Simulation summary

Q: What does r2SCAN+rVV10 give for MgNSe₃ (R3̄)?
A: The density of states within about 0.4 eV of the Fermi energy is 0.170 states/eV per atom.

Q: What does rSCAN give for NbMoGe₄ (Pmc2₁)?
A: The density of states within about 0.4 eV of the Fermi energy is 0.352 states/eV per atom.

Task: estimate the GGA-PBEsol result for a neutral aluminum vacancy defect (Vac_Al) (4-fold site) in SrAl₄ (I4/mmm) (45-atom simulation cell).
Answer: density of states within about 0.4 eV of the Fermi energy 0.325 states/eV per atom

Q: What does DFT-LDA give for a neutral niobium vacancy defect (Vac_Nb) in TaNbMoSi₆ (P2) (36-atom simulation cell)?
A: The density of states within about 0.4 eV of the Fermi energy is 0.305 states/eV per atom.

Task: estimate the GGA-PBE result for a neutral Ti vacancy in ε-Ti2N (P42/mnm) (24-atom cell).
Answer: density of states within about 0.4 eV of the Fermi energy 0.628 states/eV per atom

Q: What does PBE+D3(BJ) give for rhenium incorporated on the molybdenum sublattice (Re_Mo) in TaMoS₄ (P6̄m2) (on 1 of 4 sublattice sites)?
A: The density of states within about 0.4 eV of the Fermi energy is 0.413 states/eV per atom.

Task: estimate the GGA-PBEsol result for copper incorporated on the cobalt sublattice (Cu_Co) (next to 4 Co, 4 Fe and 4 Ni) in MnFeCo₃Ni₃ (P4̄m2) (8.33% Cu-doped).
Answer: density of states within about 0.4 eV of the Fermi energy 1.166 states/eV per atom, spin polarization near the Fermi level -6.06 %, net μ_spin per cell 44.1 μB and max. atomic spin moment ms 2.838 μB

Task: estimate the DFT-LDA result for Hf₂ZrAl (Pmm2).
Answer: density of states within about 0.4 eV of the Fermi energy 0.910 states/eV per atom

Q: What does GGA-PBE give for Ba₂RuNbO₆ (P4/mmm)?
A: The density of states within about 0.4 eV of the Fermi energy is 0.300 states/eV per atom, the spin polarization near the Fermi level is -24.98 % and the max. atomic spin moment ms is 0.888 μB.

Task: estimate the GGA-PBEsol result for germanium incorporated on the silicon sublattice (Ge_Si) in B20 NiSi (P2₁3) (6.25% Ge-doped).
Answer: density of states within about 0.4 eV of the Fermi energy 0.366 states/eV per atom

Q: What does GGA-PBEsol give for YIn₃N₄ (Pm3̄m)?
A: The density of states within about 0.4 eV of the Fermi energy is 0.235 states/eV per atom, the highest phonon frequency at q = 0 for the cell used in the calculation is 477.4 1/cm and the enthalpy of mixing ΔH_mix from the Fm3̄m end members YN and InN is 33.12 meV atom⁻¹.

Q: What does GGA-PBEsol give for N substituting for C in HfWC (P3m1) (1 in 9)?
A: The density of states within about 0.4 eV of the Fermi energy is 0.396 states/eV per atom.

Q: What does GGA-PBEsol give for a neutral W-on-Mo antisite in WMoSi4 (C2/m) (36-atom cell)?
A: The density of states within about 0.4 eV of the Fermi energy is 0.123 states/eV per atom.

Q: What does GFN1-xTB (tight binding) give for chlorine incorporated on the sulfur sublattice (Cl_S) (site 1 of 2) in 3R-NbS₂ (12.5% Cl-doped)?
A: The density of states within about 0.4 eV of the Fermi energy is 0.774 states/eV per atom.

Task: estimate the DFT-LDA result for RuAl (R3̄m).
Answer: density of states within about 0.4 eV of the Fermi energy 0.729 states/eV per atom

Q: What does GGA-PBE give for AuCu₅Sn₆ (P3̄m1)?
A: The density of states within about 0.4 eV of the Fermi energy is 0.346 states/eV per atom.

Task: estimate the r²SCAN result for ThCr2Si2-type LaCo₂P₂ (I4/mmm).
Answer: density of states within about 0.4 eV of the Fermi energy 0.615 states/eV per atom, spin polarization near the Fermi level 27.42 % and max. atomic spin moment ms 0.552 μB
In the lab, it shows an ordered moment of 0.46 μB (single crystal, for Co, 2 K, spontaneous magnetisation per Co).

Task: estimate the GGA-PBE result for antimony incorporated on the tungsten sublattice (Sb_W) in NbWS₄ (P6̄m2) (on 1 of 4 sublattice sites) (remark: doubtful).
Answer: density of states within about 0.4 eV of the Fermi energy 0.472 states/eV per atom

Task: estimate the r²SCAN result for oxygen incorporated on the boron sublattice (O_B) (site 3 of 3) in hP12-WB₂ (P6₃/mmc) (4.17% O-doped).
Answer: density of states within about 0.4 eV of the Fermi energy 0.288 states/eV per atom

Q: What does AM05 give for a neutral titanium-on-niobium antisite defect (Ti_Nb) in TiNbCN (P4/mmm) (32-atom simulation cell)?
A: The density of states within about 0.4 eV of the Fermi energy is 0.375 states/eV per atom.

Q: What does GGA-PBE give for a neutral tungsten-on-niobium antisite defect (W_Nb) in WNbSi₄ (C2/m) (36-atom simulation cell)?
A: The density of states within about 0.4 eV of the Fermi energy is 0.262 states/eV per atom.

Q: What does DFT-LDA give for a neutral silicon-on-carbon antisite defect (Si_C) (site 3 of 3) in Si₂CGe (Cm) (36-atom simulation cell)?
A: The density of states within about 0.4 eV of the Fermi energy is 0.121 states/eV per atom.

Task: estimate the r²SCAN result for millerite (NiS) (R3m).
Answer: density of states within about 0.4 eV of the Fermi energy 0.502 states/eV per atom

Task: estimate the GGA-PBE result for gallium incorporated on the silicon sublattice (Ga_Si) in Cr3Si-type Mo₃Si (on 1 of 8 sublattice sites).
Answer: density of states within about 0.4 eV of the Fermi energy 0.500 states/eV per atom